As measured, unstrained Co (P63/mmc) has a saturation moment per atom of 1.72 μB (single crystal, Magnetization curves down to 2.4 K). hcp Co (space group P63/mmc) (+2% uniaxial strain along [1-100], other dimensions held) was studied in mBEEF, where its magnetization M equals 1.73 Bohr magnetons per atom.

LaIrSiN (space group P4/nmm) was studied in MACE-MPA-0 (machine-learned potential), where its ΔEf equals -1.30 eV atom⁻¹.

CaZn2P2 (space group P-3m1) (+3% uniaxial strain along [11-20]) was studied in r2SCAN meta-GGA, where its elastic strain energy equals 7.301 meV atom⁻¹ and its uniaxial tensile stress (negative in compression) equals 4.022 GPa.

Within r2SCAN meta-GGA, Ba2CaH6 (space group P-3m1) is found to have a low-frequency dielectric constant of 35.1.

Within DFT (PBEsol), Pd2CuIn (space group P4/mmm) is found to have a ρab (phonon-limited, 300 K) of 8.414 μΩ cm, a phonon-limited electrical resistivity ρc at 300 K of 4.892 μΩ cm, a dimensionless electron–phonon coupling λel-ph of 0.135 and an electron mean free path (EMFP) at 300 K of 27.57 nm.

Sr2Au3Ge (space group R-3m) was studied in PBEsol+SOC, where its density of states within about 0.2 eV of the Fermi energy equals 0.400 states/eV per atom.

Within HISS, double perovskite LiLa2NbO6 (+1% equibiaxial strain in (001), other strain components zero) is found to have a computed lowest direct bandgap of 5.929 eV.

CdSbO2F (space group P2_1/m) (under biaxial strain of +1% in the (100) plane) was studied in rVV10, where its lowest ω_opt(Γ) (< 0 if imaginary) equals -41.48 1/cm.

SnGeSi2O8 (space group Immm) was studied in PET-OMat-S (machine-learned potential), where its shear modulus (VRH average) equals 130.3 GPa, its polycrystalline Young's modulus (Hill) equals 327.3 GPa, its VRH Poisson's ratio equals 0.256, its isotropic aggregate VP equals 8.552 km s⁻¹, its transverse elastic wave velocity in the polycrystal equals 4.898 km s⁻¹ and its Debye temperature derived from elastic moduli equals 763.2 K.

Within r2SCAN meta-GGA, MgRh2Al (space group P4/mmm) is found to have a Debye temperature derived from elastic moduli of 496.4 K.

CaPd2Sn (space group R-3m) (+1.5% [1-100] uniaxial strain) was studied in DFT (PBEsol), where its volume per atom equals 20.5 Å^3/atom.

Within HSE06 hybrid DFT, ScAlN2 (space group Pmmn) is found to have a computed band gap of 1.96 eV.

Within HSE06 hybrid DFT, In4Ga2P3As3 (space group Pmm2) is found to have a ΔEf of -0.37 eV atom⁻¹.

HfNb2AlC4 (space group Pmmm) was studied in DFT-LDA, where its density of states within about 0.2 eV of the Fermi energy equals 0.248 states/eV per atom.

Within TASK, SnHgS2 (space group R3m) is found to have a computed band gap of 1.38 eV.

vanadium aluminum carbide MAX phase (space group P6_3/mmc) was studied in HISS (remark: without LO-TO splitting), where its highest Γ-point phonon frequency equals 715 1/cm.

Within r2SCAN meta-GGA, Ba2GeS4 (space group Ama2) is found to have a lowest ω_opt(Γ) (< 0 if imaginary) of 37.54 1/cm, an average high-frequency dielectric constant of 4.521 and an isotropically averaged refractive index n(λ → ∞) of 2.126.

Within HISS, Ag4Si (space group Im-3m) is found to have a volume per atom of 20.5 Å^3/atom.

Ge2STe3 (space group Cm) was studied in r2SCAN+D3(BJ), where its lowest ω_opt(Γ) (< 0 if imaginary) equals 48.19 1/cm.

CaTiF6 (calcium hexafluorotitanate) (space group Fm-3m) was studied in vdW-DF-cx, where its ΔEf equals -3.79 eV atom⁻¹.

Ba3Lu4O9 (space group R3) (under biaxial strain of +1.2% in the (10-10) plane) was studied in DFT (PBEsol), where its lowest ω_opt(Γ) (< 0 if imaginary) equals 33.60 1/cm, its average high-frequency dielectric constant equals 4.378 and its isotropically averaged refractive index n(λ → ∞) equals 2.092.

Ga2AlInP4 (space group Amm2) was studied in r2SCANh, where its volume per atom equals 21.5 Å^3/atom.

MgZn3S2Te2 (space group C2) was studied in HISS (remark: without LO-TO splitting), where its highest Γ-point phonon frequency equals 352 1/cm.

Within HSE06 hybrid DFT, SrPt2Zn3 (space group P6/mmm) is found to have a bulk modulus K of 96 GPa.